Computed values

According to r²SCAN+rVV10, monoclinic Au2SbSe3 (space group C2/m, #12) has an atomic volume of 25.1 Å³/atom.
According to r2SCAN, orthorhombic YMo2N5 (space group Cmce, #64) has a crystallographic density Dx of 6.74 g/cm^3, a decomposition energy ΔEd (compound minus competing phases) of -64 meV per atom and a cohesive energy per atom of 5.84 eV atom⁻¹.
At the r2SCAN level, orthorhombic CuIn2Ge2N5 (space group Pbcn, #60) shows a ΔEf of -0.06 eV atom⁻¹.
At the r²SCAN+rVV10 level, Ni2HfZrS6 (space group R-3m) shows a crystallographic density Dx of 4.81 g/cm^3, a decomposition energy ΔEd (compound minus competing phases) of 142 meV per atom, a cohesive energy per atom of 5.24 eV atom⁻¹ and a total DOS at the Fermi energy of 0.42 per eV per atom.
According to r2SCAN, hexagonal Zn2AuInO4 (space group P-6m2, #187) has a shear modulus μ of 39 GPa and an E-modulus of 108 GPa.
According to r2SCAN, WC-type MoN (space group P-6m2, #187) has a shear modulus μ of 180 GPa and an E-modulus of 465 GPa. Experiment gives MoN (P63mc) a shear modulus of 190 GPa (ultrasonic sound velocities).
According to r2SCAN, L10-ordered MnGa has a maximum on-site magnetic moment of 3.45 μB, a magnetisation μ0M of 0.00 T, a spin polarization ratio at the Fermi energy (absolute value) of 0.00 % and an energy of the lowest non-ferromagnetic order relative to the ferromagnetic state of -75 meV per magnetic atom. As measured, MnGa (L1_0, P4/mmm) has a saturation magnetisation of 0.78 T.
According to r2SCAN, orthorhombic CdCr2SeS3 (space group Imm2, #44) has a maximum on-site magnetic moment of 2.83 μB, a magnetisation μ0M of 0.50 T and an energy of the lowest non-ferromagnetic order relative to the ferromagnetic state of 8 meV per magnetic atom.
According to HSE06, Cs10Ge4MoS16 (space group Cm) has a computed Eg^dir of 2.43 eV and a computed band gap in the presence of spin-orbit coupling of 2.43 eV.
According to r2SCAN, MgMn2Pd3 (space group P2/m) has an atomic volume of 15.0 Å³/atom.
At the r2SCAN level, monoclinic SrCaFeNbO6 (space group C2/c, #15) shows a maximum on-site magnetic moment of 3.84 μB, a magnetisation μ0M of 0.00 T and an energy of the lowest non-ferromagnetic order relative to the ferromagnetic state of -185 meV per magnetic atom.
According to r²SCAN+rVV10, CuSn2Bi3 (space group P3) has a crystallographic density Dx of 8.26 g/cm^3, a decomposition energy ΔEd (compound minus competing phases) of 42 meV per atom, a cohesive energy per atom of 3.08 eV atom⁻¹ and a total DOS at the Fermi energy of 0.13 per eV per atom.
According to r2SCAN, Co2Fe4O9 (space group P-3c1) has an atomic volume of 9.5 Å³/atom.
According to r2SCAN, the (20-21) hexagonal Mn2AlC surface (space group P63/mmc, #194) has a surface energy per unit area of 1.78 J/m².
At the r2SCAN level, orthorhombic BaSrCu2S3 (space group Pmmm, #47) shows an atomic volume of 21.7 Å³/atom.
At the r2SCAN level, orthorhombic TiGe (space group Cmcm, #63) shows a crystallographic density Dx of 6.26 g/cm^3, a cohesive energy per atom of 4.91 eV atom⁻¹ and a total DOS at the Fermi energy of 0.453 per eV per atom. In the lab, TiGe (orthorhombic, Pmm2) shows a density of 5.86 g/cm³.
At the r²SCAN+U level, Li2Zn6MnFeO8(CO3)2 (space group P1) (remark: the magnetic order is undecided) shows a net magnetic moment μ of 0.04 μB/atom.
According to GW (G0W0 from HSE06), trigonal KTlBiF6 (space group P3, #143) has a computed Eg of 5.43 eV.
At the r²SCAN+rVV10 level, ZnSbCl7 (space group P-1) shows a computed Eg^dir of 2.11 eV.
According to r2SCAN, K2SrSi4 (space group P213) has a crystallographic density Dx of 2.22 g/cm^3, a decomposition energy ΔEd (compound minus competing phases) of 24 meV per atom and a cohesive energy per atom of 3.41 eV atom⁻¹.
At the r2SCAN level, monoclinic Zr6AlGe (space group C2/m, #12) shows a ΔEf of -0.39 eV atom⁻¹.
According to r²SCAN+rVV10, triclinic GeSb2Se7 (space group P1, #1) has a crystallographic density Dx of 5.23 g/cm^3, a decomposition energy ΔEd (compound minus competing phases) of 67 meV per atom and a cohesive energy per atom of 3.02 eV atom⁻¹.
At the r2SCAN level, orthorhombic Zr4PtGa3 (space group Imm2, #44) shows an atomic volume of 19.3 Å³/atom.
At the r2SCAN level, WMo4TcC6 (space group P-62m) shows a bulk modulus K of 377 GPa.